According to DFT-PBE, La₅Ni₂Al₃ in Cmcm, no. 63 has an atomic volume of 25.6 A^3/atom.

According to PBE+D3(BJ), Mo₄S₃Te₅ in Pm, no. 6 (biaxially strained by +3% in the (001) plane) has an atomic volume of 22.3 A^3/atom.

According to DFT-PBEsol, Pb₃ZrSn₂O₉ in Cmmm, no. 65 has an atomic volume of 13.8 A^3/atom.

At the DFT-PBE level, InAl₂As₃ in P3m1, no. 156 shows an atomic volume of 25.6 A^3/atom.

Experimentally, unstrained LiTaO3 (R3c) has a volume of 10.56 Å³/atom (diffraction). According to DFT-PBEsol, ferroelectric LiTaO3 in R3c (+1% uniaxial strain along [11-20]) has an atomic volume of 10.6 A^3/atom.

When unstrained CuI (P63mc) is measured, the volume is 28.51 Å³/atom (diffraction). According to DFT (LDA), wurtzite copper(I) iodide (uniaxial strain ε = +3% along [0001]) has an atomic volume of 25.5 A^3/atom.

At the PET-MAD-S 1.6 (machine-learned potential) level, AuCuAl2O4 in P-6m2 (at 9 GPa) shows an atomic volume of 10.1 A^3/atom.

At the DFT-r2SCAN level, Mg3Ag4In in R-3m (-0.5% biaxial strain in the (0001) plane) shows an atomic volume of 18.2 A^3/atom.